When monoclinic Pb7O4(BO3)Br3 (C2/c, #15) (based on the r2SCAN crystal structure) is calculated with PBE0, the calculated band gap is 3.49 eV.
Experiment gives BaGa4Se7 (Pc) a band gap of 2.73 eV. When monoclinic BaGa4Se7 (Pc, #7) (at the r2SCAN+rVV10 geometry) is calculated with DD-RSH-CAM with spin-orbit coupling, the calculated band gap is 3.00 eV.
Experimentally, BiSCl (Pnma) has a band gap of 1.89 eV (SbSI type). When demicheleite-(Cl) (BiSCl) (at the r2SCAN+rVV10 geometry) is calculated with CAM-B3LYP, the calculated band gap is 5.13 eV.
In the lab, AgAsSe2 (rocksalt (B1), Fm-3m) shows a band gap of 0.9 eV. When rhombohedral AgAsSe2 (R-3m, #166) (based on the r2SCAN crystal structure) is calculated with PBE0, the calculated band gap is 0.88 eV.
Measurements on CdSc2S4 (Fd-3m) find an optical gap of 2.3 eV (spinel, optical absorption). When CdSc2S4 thiospinel is calculated with HSE06+D3, the calculated band gap is 1.92 eV.
As measured, ZrGeTe4 (Cmc21) has a band gap of 0.5 eV (photoresponse onset). When orthorhombic ZrGeTe4 (Cmc21, #36) (at the r2SCAN+rVV10 geometry) is calculated with r2SCAN0, the calculated band gap is 1.51 eV.
In the lab, SiSe2 (phase not stated) shows a band gap of 2.4 eV. When orthorhombic SiSe2 (Ibam, #72) is calculated with HSE06, the calculated band gap is 3.31 eV.
We ran r2SCANh on spinel FeV2O4 and found that its calculated band gap is 1.27 eV.
In experiments on Cu3SbSe3 (Pnma), the optical gap is 0.95 eV (roughly, from a Tauc plot for an indirect gap, at room temperature, by optical absorption, on a powder). When bytízite (Cu3SbSe3) (based on the r2SCAN crystal structure) is calculated with HSE06 with spin-orbit coupling, the calculated band gap is 1.27 eV.
When Rb2TeBr6 (Fm-3m) is measured, the band gap is 2.19 eV (experimental optical value tabulated in a review). When vacancy-ordered double perovskite Rb2TeBr6 (at the r2SCAN+rVV10 geometry) is calculated with DD-r2SCANH with spin-orbit coupling, the calculated band gap is 3.06 eV.
When tetragonal KHF2 is calculated with r2SCAN0, the calculated band gap is 10.65 eV.
In experiments on In4Te3 (Pnnm), the band gap is 0.48 eV. We ran r2SCAN0 on orthorhombic In4Te3 (Pnnm, #58) and found that its calculated band gap is 1.47 eV.
In experiments on MgNb2O6 (Pbcn), the optical gap is 4.2 eV (single crystal, 15 K, optical absorption edge). We ran HSEsol on columbite-type MgNb2O6 and found that its calculated band gap is 5.30 eV.
In the lab, AlSb (F-43m) shows a band gap of 1.63 eV (300 K). We ran DD-RSH-CAM with spin-orbit coupling on AlSb (at the r2SCAN+rVV10 geometry) and found that its calculated band gap is 1.59 eV.
As measured, CsYHgSe3 (Cmcm) has a band gap of 2.54 eV (orthorhombic, single crystal, (001) face, measured on (001) crystal face). When CsYHgSe3 (Cmcm) (on the r2SCAN+rVV10 structure) is calculated with G0W0@r2SCAN, the calculated band gap is 2.83 eV.
When diaspore (AlO(OH)) is calculated with PBE0, the calculated band gap is 8.41 eV.
Experimentally, BaZrO3 (Pm-3m) has a band gap of 5.3 eV (cubic perovskite). When cubic BaZrO3 (Pm-3m) is calculated with RPBE, the calculated band gap is 3.17 eV.
When orthorhombic CsPbI2Br (Pnma, #62) (at the r2SCAN+rVV10 geometry) is calculated with r2SCANh, the calculated band gap is 2.57 eV.
As measured, Sb5O7I (P21/c) has an optical gap of 3.3 eV (2MC, single crystal, 298 K, optical absorption edge). We ran HISS on α-Sb5O7I (at the r2SCAN+rVV10 geometry) and found that its calculated band gap is 3.93 eV.
Measurements on GaF3 (R-3c) find a band gap of 9.8 eV. When GaF3 (R-3c) is calculated with vdW-DF2, the calculated band gap is 4.36 eV.
When Li2EuGeS4 (I-42m) is measured, the band gap is 2.54 eV. When tetragonal Li2EuGeS4 (I-42m, #121) (based on the r2SCAN crystal structure) is calculated with HISS, the calculated band gap is 2.78 eV.
When Ba6SbB3S12 (P21/c) is calculated with HSE06, corrected for spin-orbit coupling, the calculated band gap is 3.40 eV.
When orthorhombic Ba3Tb2P4S16 (Pbcn, #60) (based on the r2SCAN crystal structure) is calculated with LC-ωPBE (remark: 4f levels left out), the calculated band gap is 8.50 eV.
Experimentally, RbH (Fm-3m) has an optical gap of 4.91 eV (at an unstated temperature, by optical transmission). When rock-salt RbH (Fm-3m) is calculated with r2SCAN+D4, the calculated band gap is 3.31 eV.
Experiment gives ZnS2 (Pa-3) a band gap of 2.7 eV. When pyrite-type ZnS2 (based on the r2SCAN crystal structure) is calculated with B3LYP, the calculated band gap is 2.90 eV.
When KEuGeS4 (P21) is measured, the band gap is 1.71 eV (monoclinic). We ran vdW-DF2 on monoclinic KEuGeS4 (P21, #4) and found that its calculated band gap is 0.00 eV.
As measured, TlCl (Pm-3m) has a band gap of 3.2 eV (single crystal, luminescence excitation spectra). We ran PBE0 on TlCl (Pm-3m) (on the r2SCAN+rVV10 structure) and found that its calculated band gap is 3.37 eV.
We ran B3LYP on hexagonal In2BP3O12 (P63/m, #176) and found that its calculated band gap is 6.10 eV.
Experiment gives In(OH)3 (Im-3) a band gap of 5.15 eV. When rhombohedral In(OH)3 (R-3, #148) (based on the r2SCAN crystal structure) is calculated with HLE17, the calculated band gap is 4.07 eV.
As measured, CuSe3Br (phase not stated) has an optical gap of 2.0 eV (single crystal, 298 K, approximate value, spectral reflectance). When CuSe3Br (Pmna) is calculated with HSE06+D3, the calculated band gap is 1.88 eV.
When BiOCl (P4/nmm) is measured, the band gap is 3.46 eV (298 K, indirect, optical absorption). We ran PBE on bismoclite (BiOCl) and found that its calculated band gap is 2.62 eV.
Experimentally, CdSiP2 (I-42d) has a band gap of 2.2 eV (chalcopyrite, 0 K). When CdSiP2 chalcopyrite is calculated with r2SCAN0, the calculated band gap is 2.79 eV.